First-principles data

Pd$_2$GeSi (Pmn2$_1$), (100) plane strained biaxially by +1% by GGA-PBEsol -> V/N 15.2 Å³ per atom
Ti-V-Cu compound Ti$_2$VCu$_3$ (P3m1), pressurized to 4 GPa by DFT-LDA -> electronic density of states near the Fermi level (within about 0.2 eV) 0.846 states/eV per atom
Pt-Ga-Bi compound Pt$_2$GaBi (Pmmn), (001) plane strained biaxially by -1% by rev-vdW-DF2 -> electronic density of states near the Fermi level (within about 0.2 eV) 0.420 states/eV per atom, ΔE vs. the undeformed cell 1.838 meV/atom, average of the two in-plane principal stresses (tension taken as positive) -1.241 GPa
magnesium zinc sulfide (MgZn$_3$S$_4$) (P3m1), (0001) plane strained biaxially by +3% by GGA-PBE -> V/N 21.9 Å³ per atom
indium gallium oxide (InGaO$_3$) (R32) by PBEsol+D3(BJ) -> calculated direct band gap 1.451 eV [experimental value: InGaO3 (β-Ga2O3 type, C2/m): band gap 3.3 eV (approximate)]
Cu2NiSb (Fm-3m) by GGA-PBEsol -> electronic density of states near the Fermi level (within about 0.2 eV) 0.354 states/eV per atom, average electron speed at the Fermi level 6.642 10⁵ m/s
PbSiCO (P3m1) by LAK (remark: doubtful) -> average electron speed at the Fermi level 2.108 10⁵ m/s
NaCuSe (P4/nmm), +1% uniaxial strain along [110] by CHGNet 0.3.0 (machine-learned potential) (remark: without LO-TO splitting) -> highest Γ-point phonon frequency 146 1/cm
indium gallium selenide (InGaSe$_2$) (P6$_3$mc), (0001) plane strained biaxially by -0.5% by RPBE+D3(BJ) -> calculated energy band gap 0.62 eV
PtIrAl (P3m1), on the lattice of PtCuAl by GGA-PBEsol -> calculated energy band gap 0.00 eV
SnCO$_4$ (Cc), (001) plane strained biaxially by +2% by GGA-PBEsol -> V/N 12.3 Å³ per atom
Li-Co-Sn compound LiCo$_2$Sn (Fm-3m) by r²SCAN -> stiffness matrix element C44 103.0 GPa, Poisson's ratio ν$_H$ in the Hill approximation 0.264, longitudinal wave velocity of the polycrystalline aggregate 5.550 km/s, v$_t$ (polycrystal) 3.143 km/s, elastic Debye temperature θ$_D$ 446.1 K
lead cadmium selenide (PbCd$_3$Se$_4$) (Cm), (100) plane strained biaxially by +1.2% by DFT-LDA (remark: doubtful: the k-points may have missed a band edge, or a crossing of bands) -> electron effective mass m* 0.28 mₑ
α-quartz germanium(IV) oxide (P3$_2$21) by PBE0 -> calculated energy band gap 5.84 eV [experimental value: band gap 6.6 eV (hexagonal, quartz type)]
PtAg2H2 (Immm) by GGA-PBEsol -> heat of formation 0.08 eV per atom
Ba$_3$GeSe$_4$ (P4/mmm), same cell size and shape as Pb$_3$GeSe$_4$ by GGA-PBEsol -> hole eff. mass (directional harmonic avg.) 0.196 mₑ
titanium hafnium molybdenum carbide (Ti$_2$HfMoC$_4$) (C2/m), uniaxially strained by +1.2% along [010] by r²SCAN -> electronic density of states near the Fermi level (within about 0.2 eV) 0.315 states/eV per atom, ΔE vs. the undeformed cell 2.178 meV/atom, uniaxial tensile stress (negative in compression) 5.620 GPa
platinum gallium aluminum phosphide (Pt$_{10}$GaAlP$_2$) (Pmmm) by SevenNet-0 (machine-learned potential) -> compression modulus 221 GPa
TaZrN2 (P-6) by PET-MAD-S 1.6 (machine-learned potential) -> stiffness matrix element C44 162.7 GPa
Ti-Co-Pt-Al compound TiCoPtAl (P4mm) by GGA-PBEsol -> theoretical density 10.07 g/cm^3, mean nearest-neighbour (NN) spacing 2.571 angstrom, a-axis length 3.098 angstrom, unit-cell parameter c 5.647 angstrom, Co-site bond length averaged over the 14 nearest neighbours 2.753 angstrom
Ga2InAlO6 (R3, rhombohedral) by GGA-PBEsol -> theoretical density 6.218 g/cm^3, mean nearest-neighbour (NN) spacing 1.935 angstrom, a-axis length 5.089 angstrom, unit-cell parameter c 13.48 angstrom, Al-site bond length averaged over the 6 nearest neighbours 1.943 angstrom
CuFeOSe (P3m1) by GGA-PBE (remark: not the ground state) -> heat of formation -0.40 eV per atom
calcium tin zirconium selenide (CaSnZr$_2$Se$_6$) (P4/mmm) by GGA-PBE -> lowest optical phonon frequency at Γ (imaginary shown as negative) -114.5 1/cm
SnGeSi10 (Cm), -3.6% biaxial strain in the (010) plane, other dimensions held by GGA-PBE -> average of the two in-plane principal stresses (tension taken as positive) -8.345 GPa
MgGe2Sn3O6 (P4mm), on the lattice of MgCd2Sn3O6 by rev-vdW-DF2 -> mean nearest-neighbour (NN) spacing 2.201 angstrom, Ge-site bond length averaged over the 4 nearest neighbours 2.197 angstrom
Ba$_2$PbGeF$_{12}$ (C2/m) by HSE06@PBE -> calculated direct band gap 5.661 eV
WSSe (P-6m2), (0001) plane strained biaxially by +4.5% by r²SCAN -> calculated energy band gap 0.24 eV [experimental value: WSSe (P3m1): optical gap 1.89 eV (film, 1 layer, 4 K, reflectance contrast and photoluminescence)]
In$_2$AsSb (P-4m2) by PET-OMat-S (machine-learned potential) -> lowest optical phonon frequency at Γ (imaginary shown as negative) 43.35 1/cm
KScNb2O6 (Amm2) by SevenNet-0 (machine-learned potential) -> heat of formation -2.53 eV per atom
hafnium zirconate (C2/m) by MACE-MPA-0+D3(BJ) (machine-learned potential) -> V/N 14.4 Å³ per atom
magnesium mercury indium sulfide (MgHgIn$_4$S$_8$) (F-43m), (110) plane strained biaxially by +3% by GLLB-SC -> hole eff. mass (directional harmonic avg.) 1.050 mₑ
hafnium zirconium titanium nitride (HfZr$_2$Ti$_2$N$_5$) (R3m), (0001) plane strained biaxially by +1.5% by GGA-PBEsol (remark: doubtful) -> ΔE vs. the undeformed cell 7.160 meV/atom